crystal & space group & system & method & remark & V/N [Å³ per atom] & expt. \\
\hline
YC & F-43m & - & optB88-vdW & - & 20.2 & - \\
CrCu4 & I4/m & - & PBEsol & - & 11.8 & - \\
AgSnGe$_{2}$Te$_{4}$ & P2/m & uniaxial [010] strain of +0.75% & PET-OMat-S (machine-learned potential) & - & 27.9 & - \\
ZrTaS$_{2}$Te$_{2}$ & P3m1 & - & r2SCAN+D3(BJ) & - & 24.7 & - \\
TaWSSe$_{3}$ & P-3m1 & - & r2SCAN+D3(BJ)-ATM+SOC & - & 20.9 & - \\
MoCr$_{2}$InB$_{4}$ & Pmmm & - & HSE06 & - & 9.9 & - \\
WZn$_{7}$ & Fm-3m & - & r2SCAN & - & 14.3 & - \\
Hf4N3 & R-3m & - & r2SCAN & - & 13.1 & - \\
MgO & I4/m & - & BEEF-vdW & - & 14.6 & MgO (Fm-3m): volume = 9.33 Å³/atom (298 K, diffraction) \\
SrPdIn & P-62m & - & AM05 & - & 24.2 & - \\
MgCd$_{2}$Te$_{3}$ & Cc & - & HSE06 & - & 34.8 & - \\
D022 VPt$_{3}$ & I4/mmm & uniaxial [001] strain of -2% & r2SCAN & - & 14.7 & unstrained VPt3 (I4/mmm): volume = 14.36 Å³/atom (diffraction) \\
Sc$_{5}$Bi & Cmmm & - & PBEsol & - & 23.2 & - \\
chalcopyrite MgSiP2 & I-42d & +0.5% uniaxial strain along [100] & r2SCAN & - & 20.8 & unstrained MgSiP2 (I-42d): volume = 20.65 Å³/atom (diffraction) \\
Fe$_{6}$CoNi & P-6m2 & - & PBEsol & - & 9.9 & - \\
FePtNi$_{4}$ & Cmmm & - & PBEsol & - & 11.4 & - \\
CaLaPd2As2 & P-3m1 & - & MS-PBEl & - & 22.0 & - \\
Ba$_{4}$AsTe$_{2}$Br & I4/mmm & - & MS-B86bl & - & 42.9 & - \\
GaS & Pnnm & - & LDA & - & 19.0 & GaS (P63/mmc): volume = 21.57 Å³/atom (diffraction) \\
Ti$_{7}$Mn$_{2}$ & C2/m & under biaxial strain of -0.8% in the (001) plane & PBEsol & - & 14.7 & - \\
BaCa$_{2}$NP & P4/mmm & at 6 GPa & PBEsol & - & 21.9 & - \\
CaAgTeBr & R-3m & - & rev-vdW-DF2 & - & 29.2 & - \\
O & P4$_{2}$/mnm & at 8 GPa & LDA & - & 10.0 & - \\
MgCu$_{2}$SiS$_{2}$TeSe & Cm & Cm ordered phase, 67% dissimilar pairs & r2SCAN & - & 21.4 & - \\
Nb$_{2}$Co$_{2}$GeSi & Pmc2$_{1}$ & at 4 GPa & PET-OMat-S (machine-learned potential) & - & 13.6 & - \\
KAuCl4 & P21/c & +0.8% uniaxial strain along [010] & PET-OMAD-S (machine-learned potential) & - & 28.1 & unstrained KAuCl4 (P21/c): volume = 27.61 Å³/atom (diffraction) \\
HfV$_{2}$WO$_{10}$ & P4 & at 5 GPa & r2SCAN & - & 12.2 & - \\
CO2 & P42/mnm & - & rVV10 & doubtful: two programs disagree under rVV10 & 14.0 & CO2 (Pa-3): volume = 14.82 Å³/atom (150 K, diffraction) \\
Cu$_{2}$ZnSiS$_{4}$ & Pc & under biaxial strain of -1.5% in the (001) plane & HSE06 & - & 18.0 & unstrained Cu2ZnSiS4 (Pmn21): volume = 18.26 Å³/atom (296 K, diffraction) \\
Yb$_{2}$NiPdSb$_{2}$ & P-4m2 & - & HSEsol & doubtful: the run may have ended in a false, metastable or unconverged electronic or spin state & 22.3 & - \\
Ba3GeTe4 & P4/mmm & - & rSCAN & - & 40.5 & - \\
orthorhombic perovskite YScO$_{3}$ & - & uniaxial [100] strain of +0.5% & r2SCAN & - & 12.3 & - \\